Calculated properties

formula  symmetry  case  functional  remark  result  expt.
ZrNbAlC  P63mc  -  PBEsol  -  room-temperature resistivity 19.6 μΩ cm  -
Hg2Mg3S6Zn  P3m1  on the lattice of Cd3Hg2ZnS6  HISS+SOC  -  theoretical band gap 1.95 eV  -
Sr2SCl2  P-3m1  on the lattice of Ca2SCl2  rVV10  -  theoretical band gap 3.27 eV  -
CaAuAl  P4/nmm  -  HSE06  -  theoretical band gap 0.00 eV  -
Zr2AlC MAX phase  P63/mmc  -  TM  -  density of states within about 0.2 eV of the Fermi energy 0.320 states/eV per atom  -
PTa  I41md  -1.6% uniaxial strain along [110]  r2SCAN  -  ΔE vs. the undeformed cell 5.213 meV/atom; stress along the uniaxial loading direction (positive for tension) -6.698 GPa  -
AsMg2Na2Sb  P4mm  -  r2SCAN  -  ΔEf -0.71 eV/atom  -
BaLa2Mg3  P4/mmm  -4.5% uniaxial strain along [110], other dimensions held  HSE06  without LO-TO splitting  highest-frequency Γ mode without LO–TO splitting 222 1/cm  -
As2NiPdZn2  P-4m2  -  PBEsol  -  volume per atom 15.8 A^3/atom  -
FeSi-type RuSi  P213  -3% biaxial strain in the (111) plane  PBE0  doubtful  theoretical direct gap Eg,dir 1.334 eV  unstrained RuSi (P213): band gap 0.26 eV (electrical transport)
2H-AlAuO2  -  -  SG4  -  lowest zone-centre optic mode frequency (negative when imaginary) 57.23 1/cm  -
CsErS2  R-3m  +2.4% biaxial strain in the (0001) plane, other dimensions held  HSE06  -  net spin moment 0.75 Bohr magnetons per atom  -